Calculated properties

With r2SCAN+rVV10, we obtain for Cu (Fm-3m) a rigidity modulus μ of the isotropic aggregate of 60.5 GPa, an effective isotropic Young modulus Y of 162 GPa, a Poisson's ratio of a randomly oriented polycrystal of 0.342, an elastic modulus C11 of 212 GPa, an elastic modulus C12 of 152 GPa and an elastic modulus C13 of 152 GPa. Experimentally, it has a shear modulus of 46.4 GPa (polycrystal, 293 K, annealed electrolytic copper), a Young's modulus of 124 GPa (fcc), a Poisson's ratio of 0.35 (298 K), a C11 of 168 GPa (fcc, single crystal, 298 K) and a C12 of 121.4 GPa (A1, single crystal, 298 K, adiabatic).

Calculations on Ir2S3 (Pbcn) with BEEF-vdW yield a mean atomic volume of 16.2 Å³/atom.

With r²SCAN, we obtain for diamond-cubic Ge (Fd-3m) a static k value of 17.5. As measured, Ge (Fd-3m) has a static permittivity of 16 (cubic, 298 K).

Calculations on D022 TiAl3 with HSEsol yield a lattice parameter a of 3.795 Å and a lattice parameter c of 8.551 Å. In the lab, TiAl3 (I4/mmm) shows a = 3.854, c = 8.584 Å (DO22, powder diffraction).

Calculations on EuB6 (Pm-3m) with HSE06+D3 yield a bulk modulus of 162 GPa. In the lab, EuB6 (Pm-3m) shows a bulk modulus of 139 GPa (powder, 295 K, synchrotron X-ray diffraction to 30 GPa in neon).

Calculations on Sr2CdGe2OS6 (P-421m) with revPBE+D3 yield a mean atomic volume of 23.6 Å³/atom.

With OFR2, we obtain for L21 Ni2TiGa a m_spin(Ni) of 0.00 μ_B and a m_spin(Ti) of 0.00 μ_B.

Calculations on BaY2ZnO5 (Pnma) with HSEsol yield a lattice parameter a of 12.201 Å, a b lattice parameter of 5.647 Å and a lattice parameter c of 7.004 Å. When it is measured, a = 12.337, b = 5.709, c = 7.07 Å (powder X-ray Rietveld refinement, on the paper's own axes).